DFT results

BN (boron nitride) in P-6m2
functional: optB88-vdW
volume: 8.9 Å³/atom
expt.: BN (F-43m): volume = 5.91 Å³/atom (diffraction)

ordered CoGe0.4Si0.6 in C2/m, under biaxial strain of +0.75% in the (001) plane
functional: GGA-PBEsol
longest distance from Ge to its first shell of neighbours: 2.717 Å
strain normal to the (001) plane: -0.915 %

Cd4HgZnS6 in Cm, P = 1 GPa
functional: HSE06@PBE
calculated smallest direct gap: 1.716 eV

ordered Mg0.5Cd0.5S0.25Te0.75 in Pmm2
functional: PET-OMat-S (machine-learned potential)
shear modulus (Hill average): 13.93 GPa
Young's modulus (Hill average): 37.16 GPa
Poisson's ratio (Hill average): 0.334
longitudinal speed of sound in a polycrystal: 3.558 km/s
transverse speed of sound in a polycrystal: 1.776 km/s
elastic Debye temperature: 186.2 K

Ni2Mn3O8 in Cmce
functional: PBE+U
volume: 10.8 Å³/atom

GeTe, sheet, -1% biaxial strain in its plane
functional: HSE03
calculated band gap: 0.55 eV

ordered Cd0.6Hg0.4S0.6Se0.4 in R3m
functional: PBEsol+D3
shear modulus (Hill average): 13.82 GPa
Young's modulus (Hill average): 38.99 GPa
elastic constant C11: 96.80 GPa
elastic constant C12: 64.02 GPa
elastic constant C13: 56.94 GPa
elastic constant C33: 102.4 GPa

ordered ZnS0.25Se0.75 in Cm
functional: DFT-LDA
volume: 21.0 Å³/atom